Computed values

perovskite KMgF3 (Pm-3m) by r2SCAN meta-GGA -> phonon cut-off frequency ν_max 567 cm^-1, frequency of the highest longitudinal optical (LO) mode at the Γ point 567 cm^-1, mean phonon frequency 265 cm^-1, θ_D (from mean phonon frequency) 509 K, largest phonon DOS gap 0 cm^-1, zero-point energy (ZPE) 49.4 meV per atom [measured: Debye temperature = 570 K (120 K, from elastic constants, VRH average of Reshchikova's)]
BaSrMgSbAs (Cmc21) by r²SCAN+rVV10 -> phonon cut-off frequency ν_max 261 cm^-1, frequency of the highest longitudinal optical (LO) mode at the Γ point 261 cm^-1, mean phonon frequency 126 cm^-1, θ_D (from mean phonon frequency) 241 K, largest phonon DOS gap 20 cm^-1, zero-point energy (ZPE) 23.4 meV per atom
Li2Cu2O(SO4)2 (P4_2) by r2SCAN meta-GGA -> phonon cut-off frequency ν_max 1234 cm^-1, mean phonon frequency 469 cm^-1, θ_D (from mean phonon frequency) 900 K, largest phonon DOS gap 310 cm^-1, zero-point energy (ZPE) 87.3 meV per atom, specific heat at constant volume at 298 K 0.719 J g⁻¹ K⁻¹
TmCoO3 (Pnma) by r²SCAN+U -> phonon cut-off frequency ν_max 702 cm^-1, frequency of the highest longitudinal optical (LO) mode at the Γ point 702 cm^-1, mean phonon frequency 385 cm^-1, θ_D (from mean phonon frequency) 738 K, largest phonon DOS gap 36 cm^-1, zero-point energy (ZPE) 71.5 meV per atom
K2TcI6 (P21/c) by r²SCAN+rVV10 -> phonon cut-off frequency ν_max 202 cm^-1, frequency of the highest longitudinal optical (LO) mode at the Γ point 197 cm^-1, mean phonon frequency 88 cm^-1, θ_D (from mean phonon frequency) 168 K, largest phonon DOS gap 30 cm^-1, zero-point energy (ZPE) 16.3 meV per atom
Nd3AgSiS7 (P63) by r2SCAN meta-GGA -> phonon cut-off frequency ν_max 566 cm^-1, frequency of the highest longitudinal optical (LO) mode at the Γ point 565 cm^-1, mean phonon frequency 210 cm^-1, θ_D (from mean phonon frequency) 403 K, largest phonon DOS gap 94 cm^-1, zero-point energy (ZPE) 39.1 meV per atom
IrPdB (Fdd2) by r2SCAN meta-GGA -> phonon cut-off frequency ν_max 720 cm^-1, mean phonon frequency 258 cm^-1, θ_D (from mean phonon frequency) 495 K, largest phonon DOS gap 109 cm^-1, zero-point energy (ZPE) 48.0 meV per atom, specific heat at constant volume at 298 K 0.206 J g⁻¹ K⁻¹
K2Pb3(CO3)3F2 (P6_3/mmc) by r²SCAN+rVV10 -> phonon cut-off frequency ν_max 1501 cm^-1, frequency of the highest longitudinal optical (LO) mode at the Γ point 1501 cm^-1, mean phonon frequency 422 cm^-1, θ_D (from mean phonon frequency) 809 K, largest phonon DOS gap 329 cm^-1, zero-point energy (ZPE) 78.4 meV per atom
Sr5CaS6 (C2/m) by r²SCAN+rVV10 -> phonon cut-off frequency ν_max 305 cm^-1, frequency of the highest longitudinal optical (LO) mode at the Γ point 305 cm^-1, mean phonon frequency 169 cm^-1, θ_D (from mean phonon frequency) 324 K, largest phonon DOS gap 0 cm^-1, zero-point energy (ZPE) 31.4 meV per atom
SnV2O6 (C2/m) by r2SCAN meta-GGA (remark: has imaginary modes; may be too low, without LO-TO splitting) -> phonon cut-off frequency ν_max 769 cm^-1
BaTe2F10 (C2/c) by r²SCAN+rVV10 -> phonon cut-off frequency ν_max 628 cm^-1, frequency of the highest longitudinal optical (LO) mode at the Γ point 628 cm^-1, mean phonon frequency 257 cm^-1, θ_D (from mean phonon frequency) 493 K, largest phonon DOS gap 36 cm^-1, zero-point energy (ZPE) 47.8 meV per atom
Ba5SnTe6 (C2/m) by r²SCAN+rVV10 -> phonon cut-off frequency ν_max 143 cm^-1, frequency of the highest longitudinal optical (LO) mode at the Γ point 143 cm^-1, mean phonon frequency 79 cm^-1, θ_D (from mean phonon frequency) 152 K, largest phonon DOS gap 0 cm^-1, zero-point energy (ZPE) 14.7 meV per atom
Ba3Ta2O7 (I4/mmm) by r2SCAN meta-GGA (remark: may be too low, without LO-TO splitting) -> phonon cut-off frequency ν_max 697 cm^-1
scheelite-type NH4TcO4 by r²SCAN+rVV10 -> phonon cut-off frequency ν_max 3411 cm^-1, frequency of the highest longitudinal optical (LO) mode at the Γ point 3411 cm^-1, mean phonon frequency 954 cm^-1, θ_D (from mean phonon frequency) 1831 K, largest phonon DOS gap 1561 cm^-1, zero-point energy (ZPE) 177.5 meV per atom
Cr(BF4)2 (C2/c) by r²SCAN+U -> phonon cut-off frequency ν_max 1279 cm^-1, frequency of the highest longitudinal optical (LO) mode at the Γ point 1279 cm^-1, mean phonon frequency 447 cm^-1, θ_D (from mean phonon frequency) 858 K, largest phonon DOS gap 174 cm^-1, zero-point energy (ZPE) 83.2 meV per atom
SrRu2P2 (I4/mmm) by r2SCAN meta-GGA -> phonon cut-off frequency ν_max 409 cm^-1, mean phonon frequency 229 cm^-1, θ_D (from mean phonon frequency) 440 K, largest phonon DOS gap 77 cm^-1, zero-point energy (ZPE) 42.6 meV per atom, specific heat at constant volume at 298 K 0.314 J g⁻¹ K⁻¹